Simulation summary

## Ag1 Co1 Er1 in Imma, lattice fixed to that of ErCoZn
r²SCAN+SOC results
net magnetic moment μ: 1.21 μB/atom

## Ag2 Br4 Pb1 in C2/m, (010)-plane biaxial strain: +1.5%
HSE06 results
remark: doubtful: the k-points may have missed a band edge, or a crossing of bands
calculated electronic band gap: 3.48 eV

## Co1 Sc2 in I4/mcm
r²SCAN+SOC results
volume per atom: 18.5 Å3/atom
measured: volume 19.04 Å³/atom (diffraction)

## Ag3 Cd1 in Pm-3m, lattice fixed to that of Ag3In
MS2 results
electronic density of states near the Fermi level (within about 0.2 eV): 0.267 states/eV per atom
⟨v_F⟩: 12.79 10⁵ m/s

## Ge1 Te2 in I4/mcm
rMS-RPBEl results
calculated electronic band gap: 0.00 eV
measured: Ge1 Te2 (amorphous): optical gap 0.85 eV (film, as-deposited by vacuum evaporation, Tauc plot)

## Ag1 Al1 Ta1 in I4mm, lattice fixed to that of TaPtAl
SOGGA results
electronic density of states near the Fermi level (within about 0.2 eV): 0.446 states/eV per atom
⟨v_F⟩: 4.525 10⁵ m/s
Drude ħω_p (rms average over x, y and z): 4.255 eV
basal-plane Drude plasma energy ħω_p: 4.764 eV
Drude ħω_p (c-axis component): 2.988 eV
direction-averaged resistivity scaling figure of merit (ρ_0λ): 13.87 10⁻¹⁶ Ω m²

## CuIn3P2Te2 in P-4m2
HISS results
m_e*: 0.10 m₀

## ordered MgHfAs0.5P1.5 in Pm
MACE-MPA-0 (machine-learned potential) results
remark: without LO-TO splitting
highest optical phonon frequency at Γ: 304 cm-1

## Co2 Ge2 Ni1 in R3m, uniaxial [11-20] strain of -1.6%
r2SCAN results
calculated electronic band gap: 0.00 eV

## SiGe in P63mc, +0.5% biaxial strain in the (10-10) plane
HSE06 results
remark: without LO-TO splitting
highest optical phonon frequency at Γ: 419 cm-1
measured: Si0.5Ge0.5 (diamond-type random alloy, Fd-3m): highest zone-centre phonon 490 cm⁻¹ (film, 300 K, Raman scattering)

## C1 Ge3 Si6 in Cm, uniaxial [001] strain of +3%
r2SCAN results
lattice parameter a: 12.51 angstrom
b-axis lattice constant: 3.741 angstrom
lattice constant c: 9.498 angstrom
volumetric mass density: 3.449 g/cm³
average nearest-neighbor distance ⟨d_NN⟩: 2.232 angstrom
shortest C nearest-neighbour distance: 2.027 angstrom

## Ba1 Pd1 Si1 Zn2 in I4mm
vdW-DF3-opt2 results
lowest q = 0 optical phonon frequency ν_opt (minus sign if imaginary): 77.06 cm-1

## ScSb2Se2S2Br in C2/m, +2% uniaxial strain along [010]
HSE06+D3(BJ) results
volume per atom: 23.4 Å3/atom

## Se4 Sn2 Ta1 Te2 in C2/m, (001)-plane biaxial strain: +1%
rVV10 results
volume per atom: 28.6 Å3/atom

## rock-salt TaC, (110)-plane biaxial strain: -1.5%
PBEsol results
lowest q = 0 optical phonon frequency ν_opt (minus sign if imaginary): 564.8 cm-1

## Co6 Hf1 Nb1 Sc4 in I4/mmm
SevenNet-0 (machine-learned potential) results
bulk modulus B: 128 GPa